First-principles data

Task: estimate the HSE06 result for the (100) gamma-P3N5 surface (film thickness 3.9 Å).
Answer: computed band gap 0.53 eV
In experiments on P3N5 (amorphous), the optical gap is 5.1 eV (film, approximate value).

Task: estimate the PBEsol result for the (100) PtK2H4 surface (I4/mmm) (film thickness 5.7 Å).
Answer: ionization energy 4.82 eV

Q: What does PBE+D3 give for the (100) Si2CGe surface (Pmn2_1) (film thickness 9.9 Å)?
A: The electron affinity is 4.48 eV.

Task: estimate the PBEsol result for a neutral oxygen vacancy in 2H-GaCuO2 (supercell size: 32 atoms, reference: pure elements).
Answer: formation energy 4.63 eV

Task: estimate the LDA result for the (010) Ga6PAs5 surface (Cm) (film thickness 18.2 Å).
Answer: computed smallest direct gap 0.657 eV

Q: What does LDA give for Cs4WSeO6 (P3)?
A: The lattice constant a is 6.565 Å and the lattice constant c is 7.875 Å.

Task: estimate the HSE06@PBE result for the (110) surface of LiBO2 (I-42d) (4.5 Å film).
Answer: computed band gap 6.66 eV
Experimentally, bulk LiBO2 (P21/c) has an optical gap of 7.56 eV (vacuum-UV transmission cutoff).

Task: estimate the r²SCAN result for aluminum-site zinc in AlGaO3 (R32) (1 out of 8).
Answer: net spin moment of the cell 1 μB and largest spin moment on one atom 0.131 μB

Q: What does PBE+D3(BJ) give for a nanosheet of ordered FeSe0.5Te0.5 (P4/nmm) (1 monolayer) (remark: doubtful)?
A: The work function is 4.18 eV.

Q: What does PBEsol give for the (100) IrRu3 surface (Imm2) (film thickness 6.7 Å)?
A: The surface energy is 3.82 J/m2.

Q: What does MACE-MPA-0+D3(BJ) (machine-learned potential) give for a neutral indium vacancy in hexagonal InN (In-rich case, periodic cell with 36 atoms)?
A: The formation energy is 4.81 eV.

Task: estimate the r²SCAN result for a neutral palladium vacancy (site 1 of 2) in Pd2Mn (Pnma) (Mn-rich case, periodic cell with 24 atoms).
Answer: formation energy 0.97 eV

Q: What does SevenNet-0 (machine-learned potential) give for Li4SeSO8 (P-1)?
A: The bulk modulus is 35 GPa.

Q: What does r²SCAN give for the (110) zinc-blende ZnS surface (film thickness 9.5 Å)?
A: The electron affinity is 3.28 eV.
Experiment gives it an electron affinity of 3.8 eV ((110) face, photoemission ionisation energy minus band gap).

Task: estimate the r²SCAN result for ordered Al0.5In0.5GaCuO4 (Pm).
Answer: net magnetic moment 0.14 μB/atom

Q: What does PBE give for the (001) surface of Ag2Cd (Immm) (18.0 Å film)?
A: The surface energy is 0.85 J/m2.

Task: estimate the EAM (force field) result for CuNiCo4 (Cm).
Answer: shear modulus (Hill average) 66.99 GPa, Young's modulus (Hill average) 177.9 GPa, highest zone-centre vibration of the computed cell 311.5 cm⁻¹, energy of mixing from Co5Cu and Ni5Cu in the Cm structure 0.432 meV/atom, Poisson's ratio (Hill average) 0.328 and longitudinal speed of sound in a polycrystal 5.441 km/s

Q: What does PBE give for the (010) VTiSi2 surface (Cmmm) (film thickness 8.4 Å)?
A: The work function is 3.94 eV.

Task: estimate the LDA result for a neutral phosphorus vacancy (site 2 of 4) in ordered InP0.8As0.2 (Cm) (supercell size: 30 atoms, reference: pure elements) (remark: doubtful: it includes the strain energy of another functional's geometry).
Answer: formation energy 2.90 eV

Task: estimate the LDA result for As substituting for O (next to 2 Al, 1 Cu and 1 In) in Cu2InAlO4 (P2/m) (6.25% As).
Answer: computed widest gap near the Fermi level 0.397 eV and computed gap between filled and empty levels 0.000 eV

Task: estimate the r²SCAN result for the (111) L12 SnPd3 surface (Pm-3m) (film thickness 13.8 Å).
Answer: surface energy 1.29 J/m2

Task: estimate the PBE+D4 result for a neutral cadmium vacancy in ordered Cd0.5Zn0.5Se0.5Te0.5 (R3m) (supercell size: 28 atoms, reference: pure elements) (remark: doubtful: it includes the strain energy of another functional's geometry).
Answer: formation energy 3.10 eV

Q: What does PBE give for the (10-10) wurtzite GaSb surface (film thickness 15.2 Å)?
A: The electron affinity is 4.04 eV.
As measured, GaSb (F-43m) has an electron affinity of 4.06 eV (approximate value).

Q: What does LDA give for ordered Sc0.2In0.2Ga0.2Al0.4N (Cm) (remark: doubtful)?
A: The hole mass (harmonic mean over directions) is 1.711 m_e.